{"formula": "Fe2Co3Ni3", "sg": "P4mm, No. 99", "case": "uniaxial strain ε = -2.25% along [110]", "xc": "MEAM (force field)", "energy relative to the unstrained structure [meV/atom]": 5.057, "stress along the uniaxial loading direction (positive for tension) [GPa]": -6.615}
{"formula": "EuMnSe2", "sg": "Pnma", "xc": "PBE+U", "ΔHf [eV atom⁻¹]": -1.4}
{"formula": "cubic dititanium carbide", "xc": "DFT (PBE)", "average DOS within approximately ±0.4 eV of the Fermi level [states/eV per atom]": 0.526}
{"formula": "SnC3", "sg": "P-4m2, No. 115", "case": "uniaxial strain ε = -0.8% along [001]", "xc": "DFT (PBE)", "calculated bandgap energy [eV]": 0.3}
{"formula": "CsCl-type PdAl", "case": "at 5 GPa", "xc": "r2SCAN meta-GGA", "lattice parameter a [Å]": 3.024, "theoretical density [g/cm^3]": 8.013, "average distance from each atom to its closest neighbor [Å]": 2.619, "minimum distance from Pd to its nearest neighbors [Å]": 2.619, "maximum first-shell Pd–neighbour separation r_max [Å]": 2.619, "volumetric change [%]": -2.687, "measured": "PdAl (CsCl type, Pm-3m) at ambient pressure: a = 3.05 Å; PdAl (cubic, Pm-3m) at ambient pressure: density = 7.812 g/cm³ (phase stable above 1128 K, X-ray)"}
{"formula": "hafnium disilicide (HfSi2)", "sg": "Immm, No. 71", "xc": "DFT (PBE)", "average DOS within approximately ±0.2 eV of the Fermi level [states/eV per atom]": 0.561, "Fermi velocity averaged over the Fermi surface [10⁵ m/s]": 5.836}
{"formula": "Ni3Cu3Sn2", "sg": "R3m, No. 160", "case": "at 1.5 GPa", "xc": "LDA (VWN)", "average DOS within approximately ±0.2 eV of the Fermi level [states/eV per atom]": 0.448}
{"formula": "Hf2Ti2CrC5", "sg": "R-3m, No. 166", "xc": "PET-OMat-S (machine-learned potential)", "polycrystalline shear modulus in the Voigt-Reuss-Hill approximation [GPa]": 151.6, "Young's modulus E in the Hill approximation [GPa]": 373.2, "single-crystal elastic constant C11 [GPa]": 429.5, "single-crystal elastic constant C12 [GPa]": 140.3, "single-crystal elastic constant C13 [GPa]": 131.7, "single-crystal elastic constant C33 [GPa]": 414.4}
{"formula": "bismuth antimonide (BiSb)", "sg": "R3m, No. 160", "xc": "vdW-DF-C09", "calculated bandgap energy [eV]": 0.0}
{"formula": "YAg3B", "sg": "Pm-3m, No. 221", "xc": "DFT (PBE)", "volume [Å^3/atom]": 18}
{"formula": "MgCdZn2Te4", "sg": "Cm", "xc": "PBE+D3(BJ)", "effective mass of electrons [m₀]": 0.11}
{"formula": "CrPbO4", "sg": "Cmmm", "case": "+1% biaxial strain in the (001) plane", "xc": "DFT (PBEsol)", "lattice parameter a [Å]": 6.742, "unit-cell edge length b [Å]": 6.789, "c-axis lattice parameter [Å]": 3.111, "theoretical density [g/cm^3]": 7.537, "average distance from each atom to its closest neighbor [Å]": 1.955, "minimum distance from Pb to its nearest neighbors [Å]": 2.138, "measured": "unstrained CrPbO4 (crocoite, P21/c): density = 6.12 g/cm³"}
{"formula": "lead(II) chloride (PbCl2)", "case": "two-dimensional crystal, strained +3% along both in-plane axes", "xc": "PET-OMat-S (machine-learned potential)", "softest optical mode frequency at q = 0 (negative if unstable) [cm⁻¹]": 56.48}
{"formula": "Hf2TiSiO8", "sg": "I-4m2, No. 119", "xc": "DFT (PBEsol)", "static relative permittivity": 17}
{"formula": "Ta2NbC3", "sg": "P-3m1, No. 164", "xc": "rSCAN", "ΔHf [eV atom⁻¹]": -0.7}
{"formula": "HfBiCl", "case": "two-dimensional crystal, strained +3% along both in-plane axes", "xc": "DFT (PBE)", "remark": "without LO-TO splitting", "highest Γ-point phonon frequency [cm⁻¹]": 266}
{"formula": "CSi3", "sg": "P3m1, No. 156", "case": "uniaxial strain ε = +0.5% along [0001]", "xc": "DFT (PBEsol)", "volume [Å^3/atom]": 14}
{"formula": "wurtzite cadmium telluride", "xc": "PBE+D3(BJ)", "remark": "doubtful", "average high-frequency dielectric constant": 8.607, "static refractive index n(0) averaged over directions": 2.934, "measured": "CdTe (F-43m): electronic permittivity = 7.21, refractive index = 2.67 (below the gap)"}
{"formula": "Zr3N2O3", "sg": "Cmcm", "xc": "optB88-vdW", "volume [Å^3/atom]": 15}
{"formula": "InSbPAs", "sg": "Pmm2, No. 25", "case": "(010)-plane biaxial strain: -0.75%", "xc": "DFT (PBEsol)", "volume [Å^3/atom]": 22}
{"formula": "Mn3Ni3AsP2", "sg": "P-6, No. 174", "xc": "DFT (PBEsol)", "average DOS within approximately ±0.2 eV of the Fermi level [states/eV per atom]": 0.630, "near-EF spin polarization [%]": -61.47, "largest atomic spin magnetic moment [Bohr magnetons]": 2.332}
{"formula": "LiCO2", "sg": "P2_1/c, No. 14", "xc": "DFT-LDA", "remark": "doubtful", "hole effective mass (harmonic mean over directions) [m₀]": 1.742}
{"formula": "Sn3Ge3Si4", "sg": "Imm2", "case": "+0.75% uniaxial strain along [010]", "xc": "r2SCAN+rVV10", "remark": "doubtful", "average DOS within approximately ±0.2 eV of the Fermi level [states/eV per atom]": 0.071}
{"formula": "BeAl", "sg": "P-6m2", "case": "at 8 GPa", "xc": "DFT (PBEsol)", "average DOS within approximately ±0.2 eV of the Fermi level [states/eV per atom]": 0.384, "Fermi velocity averaged over the Fermi surface [10⁵ m/s]": 11.47}